Calculated properties

AgAlSiSe4 in I-4 was studied in r²SCAN+rVV10, where its hole effective mass mh* in the (001) plane equals 0.94 mₑ and its effective mass of holes in the c direction equals 1.6 mₑ.

Within r²SCAN, Ti3VS6 in P-31c is found to have a volume per atom of 17.7 Å^3/atom.

Within r²SCAN+U, BaLa2CrO5 in Immm is found to have a max. atomic-sphere spin moment ms of 2.93 Bohr magnetons.

Within r²SCAN+rVV10, TlAg2AsCl6 in R3 is found to have a normalized first moment of the occupied As 4s projected density of states about the VBM of -9.75 eV, a 4p-projected electron count per As site in the occupied bands of 2.2, a 3p-projected electron count per Cl site in the occupied bands of 5.4 and a normalized first moment of the occupied Cl 3p projected density of states about the VBM of -2.85 eV.

Within r²SCAN+U, Ba2LaFe2O7 in I4/mmm is found to have a Ba 5d projected DOS at the Fermi level (states/eV per Ba atom) of 0.003, a La 5d projected DOS at the Fermi level (states/eV per La atom) of 0.002, a La 4f projected DOS at the Fermi level (states/eV per La atom) of 0.002, a Fe 3d projected DOS at the Fermi level (states/eV per Fe atom) of 0.094 and an O 2p projected DOS at the Fermi level (states/eV per O atom) of 0.090.

Within r²SCAN, BaIr2GaGe in P4/nmm is found to have a real part ε1 of the complex permittivity for 633 nm light of 1.0 and an optical dielectric constant (imaginary part, 633 nm) of 18.

Within r²SCAN+rVV10, Rb4Th2(P2Se6)3 in P-1 is found to have an electron effective mass at 5° from [1−10] of 1.8 mₑ, an electron effective mass in a direction tilted 7 degrees from the perpendicular to the ab plane of 13 mₑ and an electron effective mass at 8° from [110] of 20 mₑ.

Within r²SCAN, Ti3NiIr2InAl2 in Amm2 is found to have a mean Bader basin volume V_Bader of Ti of 10.0 Å³, a mean Bader basin volume V_Bader of Ni of 21.1 Å³, a mean Bader basin volume V_Bader of Ir of 26.3 Å³, a mean Bader basin volume V_Bader of In of 18.3 Å³ and a mean Bader basin volume V_Bader of Al of 7.8 Å³.

Within r²SCAN, Ba2Au3Ga4Ge in P-4m2 is found to have an enthalpy of formation of -0.59 eV per atom.

Within r²SCAN, RbPb2PuO6 in R3 is found to have a hole effective mass mh* in the (001) plane of 4.0 mₑ and an effective mass of holes in the c direction of 1.2 mₑ.

Within r²SCAN, TiMnB3 in Cmcm is found to have a volume per atom of 8.5 Å^3/atom.

C4H9FeN2O2S in C2/m was studied in r²SCAN+rVV10, where its volume per atom equals 9.9 Å^3/atom. Measurements on C4H9FeN2O2S (C2/m) find a volume of 10.60 Å³/atom (173 K, diffraction).